Calculated properties

## Ba2HfSTe2Se [Immm, No. 71], under biaxial strain of -0.8% in the (010) plane
hybrid DFT (HSE06) results
lattice constant a: 4.926 Å
lattice constant b: 5.219 Å
lattice constant c: 17.39 Å
density: 6.087 g/cm³
mean distance to the nearest neighbour: 2.873 Å
shortest distance from S to its first shell of neighbours: 2.463 Å

## BaLuCuFeO5 [P4mm, No. 99]
hybrid DFT (HSE06) results
remark: not the ground state
largest spin moment on one atom: 4.141 μB

## molybdenum trioxide (MoO3) [Cmcm, No. 63], uniaxial strain ε = +1% along [100]
r2SCAN+rVV10 results
volume: 12 Å³/atom
experiment: unstrained MoO3 (Pnma): volume = 12.69 Å³/atom (diffraction)

## La2Pd4Pt2Al [C2/m, No. 12]
DFT (PBEsol) results
density of states within about 0.2 eV of the Fermi level: 0.357 states/eV per atom

## Rb2PdH6 [Fm-3m, No. 225]
LDA+SOC results
shear modulus (Hill average): 7.80 GPa
Young's modulus (Hill average): 20.50 GPa
elastic constant C11: 28.05 GPa
elastic constant C12: 13.41 GPa
elastic constant C44: 8.14 GPa

## Fe2InSi [P4/mmm, No. 123]
r2SCAN+SOC results
density of states within about 0.2 eV of the Fermi level: 0.818 states/eV per atom
largest spin moment on one atom: 1.824 μB
largest orbital moment on one atom, in size: 0.052 μB

## ZrTiPd2 [P4/mmm], -0.5% biaxial strain in the (001) plane
HSE03 results
computed band gap: 0.0 eV

## ZnPbHg6Se8 [Pm]
PET-OMat-S (machine-learned potential) results
remark: without LO-TO splitting
top optical phonon: 175 cm-1

## SrBi2TiO6 [R3, No. 146], at p = 6 GPa
hybrid DFT (HSE06) results
mean electron mass: 0.87 m_e

## La3YSc2O6 [C2/m, No. 12]
DFT (r2SCAN) results
shortest distance from Y to its first shell of neighbours: 2.141 Å
longest distance from Y to its first shell of neighbours: 2.141 Å

## RuCu2Al4 [Cmmm]
DFT (LDA) results
density of states within about 0.2 eV of the Fermi level: 0.285 states/eV per atom

## Ce2AgAuSi2 [P3m1]
MACE-MPA-0 (machine-learned potential) results
remark: without LO-TO splitting
top optical phonon: 274 cm-1